Simulation summary

r2SCAN gives monoclinic SnSc<sub>2</sub>Ge (P2<sub>1</sub>/m) a volume of 21.5 Å3/atom.
r2SCAN predicts that Sr4CoFeN4 (P21/m) has a volume of 18.5 Å3/atom.
r2SCAN predicts that triclinic Sr<sub>5</sub>BaAs<sub>3</sub> (P1) has a volume of 36.3 Å3/atom.
r2SCAN predicts that TbTiVN4 (P212121) has a volume of 12.8 Å3/atom.
r2SCAN predicts that orthorhombic Zn<sub>5</sub>Au<sub>3</sub>La (Cmcm) has a volume of 19.0 Å3/atom.
r²SCAN+U+rVV10 predicts that orthorhombic TiBiSiO<sub>5</sub> (Pna2<sub>1</sub>) (non-spin-polarized) has a volume of 13.7 Å3/atom.
r²SCAN+rVV10 predicts that orthorhombic Mg<sub>3</sub>O<sub>5</sub>Te (Pmn2<sub>1</sub>) has a volume of 12.4 Å3/atom.
r²SCAN+U gives tetragonal LiNi<sub>2</sub>O<sub>5</sub>P (I4<sub>1</sub>md) a volume of 10.2 Å3/atom.
r2SCAN predicts that monoclinic HfGdLiO<sub>4</sub> (C2/m) has a volume of 12.9 Å3/atom.
r²SCAN+rVV10 predicts that triclinic SnAl<sub>2</sub>ZnO<sub>6</sub> (P1) has a volume of 10.3 Å3/atom.
PBEsol predicts that trigonal In<sub>7</sub>Ge<sub>3</sub> (P-3) has a volume of 24.9 Å3/atom.
r²SCAN+rVV10 gives LaBi3O6 (P-1) (no spin) a volume of 17.8 Å3/atom.
r²SCAN+rVV10 gives triclinic NiHgSe<sub>2</sub> (P-1) (non-spin-polarized) a volume of 20.1 Å3/atom.
r2SCAN predicts that monoclinic RuBa<sub>3</sub>P<sub>3</sub> (C2/m) has a volume of 31.0 Å3/atom.
r2SCAN gives monoclinic RbPO<sub>3</sub> (C2/c) a volume of 16.3 Å3/atom. In experiments on RbPO3 (P21/c), the volume is 16.50 Å³/atom (diffraction).
r²SCAN+rVV10 gives triclinic LaGeO6P (P-1) a volume of 12.4 Å3/atom.
r²SCAN+rVV10 gives monoclinic TiZn<sub>2</sub>Te<sub>4</sub> (Cm) a volume of 27.7 Å3/atom.
r2SCAN gives Na2Pb (Cmcm) a volume of 28.2 Å3/atom.
r2SCAN gives Ca3Zr4As3 (Im-3m) a volume of 24.8 Å3/atom.
r²SCAN+rVV10 predicts that Bi2Sn3Se3 (Pm-3m) has a volume of 28.2 Å3/atom.
r2SCAN predicts that Cu4WO5 (P42nm) has a volume of 13.0 Å3/atom.
r2SCAN predicts that trigonal Cs<sub>3</sub>BI<sub>6</sub> (P3) has a volume of 49.3 Å3/atom.
r²SCAN+rVV10 gives trigonal RuPbTeO<sub>6</sub> (P-31c) a volume of 14.1 Å3/atom.
r²SCAN+rVV10 gives tetragonal LaSe<sub>2</sub> (P4/nmm) a volume of 25.6 Å3/atom.
r2SCAN predicts that NbGa3C6 (Pm-3m) has a volume of 17.8 Å3/atom.
r2SCAN predicts that tetragonal V<sub>2</sub>CaP<sub>2</sub> (I4/mmm) has a volume of 17.0 Å3/atom.
r2SCAN gives monoclinic Ti<sub>2</sub>PtO<sub>6</sub> (P2<sub>1</sub>/c) a volume of 10.6 Å3/atom.
r²SCAN+rVV10 gives trigonal IrCo<sub>2</sub>Fe<sub>3</sub> (P-3m1) a volume of 12.2 Å3/atom.
r2SCAN predicts that cubic GaZnIrSc (F-43m) has a volume of 15.5 Å3/atom.
r2SCAN gives monoclinic In<sub>2</sub>B (C2) a volume of 20.9 Å3/atom.
r2SCAN gives BaTi2Te4 (C2/m) a volume of 32.4 Å3/atom.
r²SCAN+rVV10 gives orthorhombic AlYAs<sub>2</sub> (Pnma) a volume of 24.8 Å3/atom.